Within r²SCAN, BaLaSn₂N₃ (space group No. 12) is found to have an enthalpy of formation of -0.6 eV/atom.
Within r²SCAN, Zr₂Mn₅Sn₃ (space group No. 8) (remark: the magnetic order is undecided) is found to have a maximum atomic magnetic moment μ_max of 3.74 Bohr magnetons, a μ_0M_s of 0.00 T, an abs(P(E_F)) of 0.00 % and an energy gain of the FM state over the most stable alternative spin configuration of -64 meV per magnetic atom.
Na2BaSiO4 (space group P21/m) was studied in r²SCAN, where its V/N equals 14 Å^3/atom.
Within the RPA on formation and cohesion (on r2SCAN's orbitals), LaHg₂ (space group No. 191) is found to have a formation energy E_f at the RPA level of -0.54 eV/atom.
NaHgAs (space group No. 189) was studied in r2SCAN+rVV10, where its enthalpy of formation equals -0.3 eV/atom.
As measured, BeF2 (P6222) has a volume of 12.43 Å³/atom (diffraction). Within rev-vdW-DF2, BeF₂ (space group No. 57) is found to have a V/N of 11 Å^3/atom.
BaMn4As2Te2 (space group I4/mmm) was studied in r2SCAN+rVV10, where its maximum atomic magnetic moment μ_max equals 3.98 Bohr magnetons, its μ_0M_s equals 0.00 T and its energy gain of the FM state over the most stable alternative spin configuration equals -428.5 meV per magnetic atom.
W₃SiN₅ (space group No. 147) was studied in r²SCAN, where its enthalpy of formation equals -0.7 eV/atom.
Sn₃MoO₆ (space group No. 14) was studied in r2SCAN+rVV10, where its magnetic moment per atom equals 0.0 Bohr magnetons per atom.
Within r2SCAN+U, RbFeO2 (space group R-3c) is found to have a magnetic moment per atom of 0.0 Bohr magnetons per atom.
ordered Hf₀.₅Zr₀.₅Se (space group No. 51) (start: HSE06) was studied in G0W0@HSE06 with spin-orbit coupling, where its class margin from G₀W₀ quasiparticle energies equals 0.32 eV, its E_inv (G0W0, negative for inverted bands) equals -0.61 eV and its lasting inversion energy E_inv at the G_0W_0 level equals -0.32 eV.
CaB₂O₄ (space group No. 4) was studied in DD-r2SCANH, where its excess of the smallest direct bandgap over the fundamental bandgap at the DD-r2SCANH level equals 0.06 eV.
Within r2SCAN+rVV10, Sn₃O₂ (space group No. 4) is found to have an enthalpy of formation of -1.1 eV/atom.
Within r2SCAN+rVV10, Ru2O3(SO3) (space group P-1) is found to have a magnetic moment per atom of 0.0 Bohr magnetons per atom.
Within PBEsol+DMFT at 600 K with J = 0.4 eV and a fixed double counting, NbFe4Al8 (space group I4/mmm) (j: 0.4, double counting: fixed, bands: pbesol, kelvin: 600) is found to have a smaller of the magnetic-ion shares of the valence and conduction band edge states in DMFT, taken as 0 when no gap exists or a wide band sets it of 0.00 %.
Within r²SCAN, Cs₄PtAu₂ (space group No. 122) is found to have a mass per unit volume of 6.34 g cm⁻³, a ΔE vs. competing phases of 38 meV/atom and a cohesive energy per atom of 2.42 eV/atom.
The (11-22) surface of Y2ZrBi2Se (space group P63/mmc) was studied in r²SCAN, where its surface energy equals 0.9 J m⁻².
Within r2SCAN+U, Cs₄BiCu₆SbF₂₂ (space group No. 6) is found to have a B_0 of 31 GPa.
Within vdW-DF-cx, SiTe₂ (space group No. 164) is found to have a calculated bandgap energy of 0.0 eV.
Y₂CoRu₂ (space group No. 64) (double counting: fixed, bands: r2scan, kelvin: 600) was studied in r2SCAN+DMFT at 600 K with a fixed double counting, where its smaller of the magnetic-ion shares of the valence and conduction band edge states in DMFT, taken as 0 when no gap exists or a wide band sets it equals 0.00 %.
Cd₂AlAsS₂ (space group No. 44) was studied in HSE, where its calculated smallest valence-to-conduction band separation at the same k-point equals 2.16 eV.
Within GGA-PBEsol, the (105) surface of Fe4Be3Si (space group I4/mcm) is found to have a surface energy of 2.9 J m⁻².
Within r²SCAN, Sr₄SnRuO₈ (space group No. 123) is found to have a calculated bandgap energy of 0.0 eV.
MgMn4Ge3 (space group P4/nmm) was studied in r²SCAN, where its V/N equals 17 Å^3/atom.
In experiments on TeO2 (Pbca), the formation enthalpy is -323 kJ/mol (orthorhombic). Within HSE06+D3, beta-TeO₂ (space group No. 61) is found to have an enthalpy of formation of -1.0 eV/atom.
SrCuC (space group No. 1) was studied in r²SCAN (remark: the magnetic order is undecided), where its maximum atomic magnetic moment μ_max equals 0.06 Bohr magnetons, its μ_0M_s equals 0.01 T and its abs(P(E_F)) equals 1 %.
ZnScO₂ (space group No. 156) was studied in r²SCAN, where its mass per unit volume equals 4.76 g cm⁻³, its ΔE vs. competing phases equals 86 meV/atom, its cohesive energy per atom equals 5.53 eV/atom and its DOS(E_F) equals 0.04 per eV per atom.
Within r2SCAN+rVV10, Fr2Nd2MgCdPo6 (space group P3m1) (remark: 4f levels left out) is found to have a calculated bandgap energy of 0.9 eV.
Experiment gives MnAs (P63/mmc) a band gap of 0 eV (a metal, no gap). Within r²SCAN, MnAs (space group No. 225) is found to have a calculated bandgap energy of 0.0 eV.
BaSr₅As₃ (space group No. 2) was studied in r²SCAN, where its enthalpy of formation equals -1.1 eV/atom.
Within r2SCAN+U, BaNiO₂ (space group No. 63) is found to have a calculated smallest valence-to-conduction band separation at the same k-point of 1.71 eV.
Within r2SCAN+rVV10, Mn2VTe5 (space group C2/c) is found to have an enthalpy of formation of -0.4 eV/atom.